First-principles data

Task: estimate the SCAN result for ordered Sc0.5In0.5N in P4/mmm.
Answer: computed direct band gap 1.250 eV

Q: What does PBEsol give for a two-dimensional (2D) nanosheet of InS (+1.2% uniaxial strain along the shortest lattice vector)?
A: The total energy per atom referenced to zero strain is 0.785 meV atom⁻¹ and the 2D uniaxial stress σ (positive in tension) is 0.663 N/m.

Q: What does PBE give for Li8VO6 in R-3 ((0001) in-plane biaxial strain of +2%)?
A: The out-of-plane strain normal to (0001) is -1.262 %.

Task: estimate the PBEsol result for GeSi13 in Cm.
Answer: lattice parameter a 12.78 Å, cell parameter along the b axis 3.856 Å, lattice constant c 11.56 Å, ρ 2.566 g/cm3, ⟨d_NN⟩ 2.355 Å and interaxial angle β in the conventional cell 95.75 deg

Task: estimate the PBEsol result for Mo4AlC3 in P6_3/mmc.
Answer: E_form -0.07 eV per atom

Task: estimate the PBE+D3(BJ) result for Mo3ReS8 in Pmm2 ((010) in-plane biaxial strain of +2%) (remark: doubtful).
Answer: electronic density of states near the Fermi level (within about 0.4 eV) 0.266 states/eV per atom

Task: estimate the PET-OMat-S+D3(BJ) (machine-learned potential) result for a two-dimensional (2D) nanosheet of In5GaSe6 (+1% in-plane biaxial strain).
Answer: total energy per atom referenced to zero strain 1.452 meV atom⁻¹ and mean normal membrane stress (tension positive) 0.661 N/m

Task: estimate the PBE result for double perovskite Ba2ZnMoO6 (P = 8 GPa).
Answer: mean electronic dielectric constant ε_∞ 5.338, mean long-wavelength refractive index 2.310 and birefringence Δn (n_e − n_o) 0.000

Task: estimate the HSE06@PBE result for cubic CsPbCl3 in Pm-3m.
Answer: computed band gap 2.82 eV

Task: estimate the PBE result for SiO2 in I4_1/amd.
Answer: relative energy vs. the P3221 polymorph 234.6 meV atom⁻¹

Task: estimate the r2SCAN result for KAs4O6I in P6/mmm.
Answer: E_form -1.40 eV per atom

Q: What does PET-OMat-S (machine-learned potential) give for NbW5IrPt in Pmm2?
A: The shear modulus (VRH average) is 98.60 GPa, the Young's modulus (Voigt–Reuss–Hill average) is 264.1 GPa, the Poisson's ratio from the Hill-averaged bulk and shear moduli is 0.340, the longitudinal acoustic velocity (polycrystalline average) is 4.751 km s⁻¹, the transverse sound velocity v_t of the polycrystalline aggregate is 2.342 km s⁻¹ and the Debye temperature from elastic constants is 309.6 K.

Task: estimate the LDA result for orthorhombic CsAlH4.
Answer: computed direct band gap 4.668 eV

Q: What does MACE-MPA-0 (machine-learned potential) give for LiPdGaCl6 in P-31c?
A: The atomic volume is 21.1 Å³ per atom.

Task: estimate the PBE+D3(BJ) result for SnGeS2Te2 in Pm.
Answer: atomic volume 25.0 Å³ per atom

Task: estimate the SevenNet-0 (machine-learned potential) result for Pb2InNbO6 in Amm2 ((100) in-plane biaxial strain of -2%).
Answer: total energy per atom referenced to zero strain 3.856 meV atom⁻¹ and mean in-plane normal stress in the tension-positive convention -2.184 GPa

Task: estimate the r2SCAN result for CdVO3 in Cmcm (started as Cmc21).
Answer: E_form -2.12 eV per atom

Q: What does PBEsol give for La2Ti2O7 pyrochlore (+1% [110] uniaxial strain)?
A: The computed direct band gap is 2.901 eV.
In experiments on unstrained La2Ti2O7 (monoclinic perovskite, P21), the band gap is 3.8 eV.

Q: What does PBE+D3(BJ) give for Li3Ag in I4/mmm?
A: The E_form is -0.16 eV per atom.

Task: estimate the PBEsol result for Na2TaNbO6 in Pmm2 (P = 12 GPa).
Answer: computed band gap 2.04 eV

Task: estimate the PBEsol result for ZrCl in F-43m (remark: doubtful).
Answer: mean carrier speed at the Fermi energy 3.654 10⁵ m/s

Task: estimate the r2SCAN result for cubic perovskite SrRuO3 (remark: doubtful: it includes the strain energy of another functional's geometry).
Answer: relative energy vs. the I4/mcm polymorph 19.45 meV atom⁻¹

Task: estimate the LDA result for ZnBAlS4 in I-4.
Answer: atomic volume 17.8 Å³ per atom

Task: estimate the AM05 result for RuNbO4 in P2_1/c.
Answer: electronic density of states near the Fermi level (within about 0.4 eV) 0.318 states/eV per atom

Task: estimate the PET-OMAD-S (machine-learned potential) result for NbWC in P3m1 (+1% [11-20] uniaxial strain).
Answer: atomic volume 13.1 Å³ per atom

Task: estimate the r2SCAN result for a sheet of PbIn2Te4 (on the lattice of PbBi2Te4).
Answer: E_vac − E_CBM 5.39 eV

Q: What does GFN1-xTB (tight binding) give for Al5NP2As2 in R3m?
A: The atomic volume is 19.7 Å³ per atom.

Task: estimate the PBEsol result for ordered Cd0.8Zn0.2Te in Cm ((001) in-plane biaxial strain of -0.5%).
Answer: computed band gap 0.74 eV
In the lab, unstrained Cd0.8Zn0.2Te (alloy, F-43m) shows a band gap of 1.57 eV (300 K, optical transmission cut-on).

Task: estimate the WC result for ordered Sn0.5Si0.5O2 in Cmmm.
Answer: atomic volume 10.0 Å³ per atom

Task: estimate the EAM (force field) result for MoAl2 in P4/mmm ((001) in-plane biaxial strain of -0.75%).
Answer: lowest zone-centre optic mode frequency (negative when imaginary) -56.60 cm-1

Q: What does r²SCAN+rVV10 give for B2 CoFe in Pm-3m (P = 4.5 GPa)?
A: The electronic density of states near the Fermi level (within about 0.2 eV) is 0.365 states/eV per atom, the mean carrier speed at the Fermi energy is 6.352 10⁵ m/s, the near-E_F spin polarization is -30.60 % and the highest spin moment of any atom is 3.004 Bohr magnetons.
In experiments on CoFe (Pm-3m) at ambient pressure, the ordered moment is 2.8 μB (for Fe, ordered alloy, approximate, neutron diffraction and magnetization).

Task: estimate the rev-vdW-DF2 result for Ga7BAs8 in Pm (remark: doubtful: it includes the strain energy of another functional's geometry).
Answer: E_form -0.20 eV per atom